Simulation summary

When Mg₂HgZnS₄ (R3m, rhombohedral) is calculated with PET-MAD-S 1.6+D3(BJ) (machine-learned potential), the formation energy is -1.17 eV atom⁻¹.

When MgRuIrAl (F-43m) is calculated with DFT-PBEsol, the density of electronic states g(E) within roughly 0.2 eV on either side of the Fermi level is 0.841 states/eV per atom, the average Fermi velocity is 5.198 10⁵ m/s, the Voigt–Reuss–Hill shear modulus is 91.92 GPa, the modulus of elasticity (Hill average) is 237.4 GPa, the elastic constant C11 is 275.2 GPa and the elastic constant C12 is 147.1 GPa.

We ran DFT-r2SCAN on BaCu₂Se₂ (P-3m1, trigonal) and found that its theoretical minimum direct band gap is 0.931 eV. As measured, BaCu2Se2 (Pnma) has an optical gap of 1.8 eV (roughly, at room temperature, by optical transmission and diffuse reflectance, on a polycrystal).

When Al₆As₅Sb (P3m1, trigonal) ((0001) in-plane biaxial strain of +1.5%) is calculated with DFT-r2SCAN, the lattice constant a is 4.133 angstrom, the length of lattice vector c is 19.84 angstrom, the theoretical density is 3.724 g/cm^3, the mean nearest-neighbour (NN) spacing is 2.477 angstrom, the shortest Al nearest-neighbour distance is 2.459 angstrom and the first-shell Al bond distance (max.) is 2.662 angstrom.